| Formula | Symmetry | Functional | Remark | Calculated energy band gap [eV] | experimental value |
|---|---|---|---|---|---|
| rhombohedral Li7N2Cl | R-3m | DFT-HSE06 | - | 2.48 | - |
| hexagonal ZrTaN2 | P63/mmc | DFT-PBE | - | 0.00 | - |
| orthorhombic LiAlB8 | Cmmm | DFT-PBE | - | 0.00 | - |
| tetragonal FrIO4 | I41/a | DFT-r2SCAN | - | 3.37 | - |
| CsNiWCl6 | P-6m2 | r2SCAN+U+rVV10 | - | 2.95 | - |
| double perovskite Ba2ScTaO6 | - | DD-r2SCANH with spin-orbit coupling | - | 5.47 | band gap 4.66 eV (powder, diffuse reflectance) |
| orthorhombic LiMnFeO3 | C222 | r2SCAN+U | - | 2.04 | - |
| Y2PH3 | P-3m1 | r2SCANh | - | 1.15 | - |
| orthorhombic Tl2CdF4 | Pbam | DFT-r2SCAN | - | 2.68 | - |
| rhombohedral LuAP | R3c | DFT-HSE06 | - | 7.02 | - |
| triclinic RbNaCu6S4 | P-1 | DD-r2SCANH with spin-orbit coupling | - | 1.64 | - |
| tetragonal CsTlTe2 | I-4m2 | DFT-HSE06 | - | 0.73 | - |
| orthorhombic calcium silicon nitride | P212121 | DFT-r2SCAN | - | 3.77 | CaSiN2 (orthorhombic, Pbca): optical gap 4.16 eV (powder, diffuse reflection spectrum) |
| orthorhombic CuTe2I | C2221 | DFT-HSE06 | - | 1.69 | CuTe2I (P21/c): optical gap 1.2 eV (single crystal, 298 K, spectral reflectance) |
| monoclinic KLaNbMoO6 | C2/m | DFT-HSE06 | - | 2.21 | - |
| hexagonal NaCaHoH6 | P-6 | DFT-r2SCAN | 4f levels left out | 3.66 | - |
| orthorhombic Li2BaCaI6 | Amm2 | DFT-HSE06 | - | 3.96 | - |
| tetragonal iron(III) sulfide | P-4 | DFT-r2SCAN | - | 0.19 | - |
| trigonal Cu2SnSiS4 | P3121 | DFT-HSE06 | - | 2.21 | - |
| monoclinic BaCu2ThTe4 | C2/m | DFT-PBEsol | - | 0.32 | - |
| BeP2O4F4 | Cc | an optimally tuned hybrid | - | 11.27 | - |
| Bi2CuBr3 | C2/m | DFT-HSE06 | - | 1.21 | - |
| monoclinic K2(ClO2)(ClO4) | P21/m | DFT-HSE06 | - | 5.04 | - |
| hexagonal sodium fluoride | P63/mmc | DFT-HSE06 | - | 8.35 | NaF (Fm-3m): band gap 11.0 eV |